Simulation summary

With CHGNet 0.3.0 (machine-learned potential), we obtain for titanium vanadium silicide (Ti3V2Si3) (P63/mcm) a V/N of 14.5 Å³ per atom. Calculations on Pb3Zr2SnO9 (P4/mmm) (at 4 GPa) with PET-MAD-S 1.6 (machine-learned potential) yield a V/N of 13.8 Å³ per atom. Calculations on L12 LaSn3 (Pm-3m) with AM05 yield a V/N of 27.0 Å³ per atom. Measurements on it find a volume of 27.34 Å³/atom (diffraction). Calculations on ordered W0.5Mo0.5N (P3m1) with DFT (PBEsol) yield a V/N of 10.0 Å³ per atom. Calculations on BaCdSn2 intermetallic (Amm2) with DFT (PBE) yield a V/N of 35.8 Å³ per atom. With MACE-MPA-0 (machine-learned potential), we obtain for ordered Sn0.25Ge0.75 (P3m1) a V/N of 26.3 Å³ per atom. With r2SCAN meta-GGA, we obtain for Y6ScInN8 (C2/m) a V/N of 14.0 Å³ per atom. With PBE+D4, we obtain for AlB2-type MgB2 (P6/mmm) (+4.5% uniaxial strain along [1-100]) a V/N of 9.8 Å³ per atom. Experiment gives unstrained MgB2 (P6/mmm) a volume of 9.68 Å³/atom (diffraction). Calculations on Cu6InSn intermetallic (P4/mmm) with BLYP yield a V/N of 15.6 Å³ per atom. Calculations on PbZrO3 (lead zirconate) (Pm-3m) (at 6 GPa) with PET-OMat-S (machine-learned potential) yield a V/N of 14.2 Å³ per atom. Experimentally, PbZrO3 (Pbam) at ambient pressure has a volume of 14.25 Å³/atom (300 K, diffraction). With DFT (PBEsol), we obtain for MnNi6Pt intermetallic (P4/mmm) (remark: doubtful) a V/N of 11.2 Å³ per atom. With DFT (PBE), we obtain for Ca3V6Cu2Al intermetallic (C2/m) a V/N of 18.4 Å³ per atom.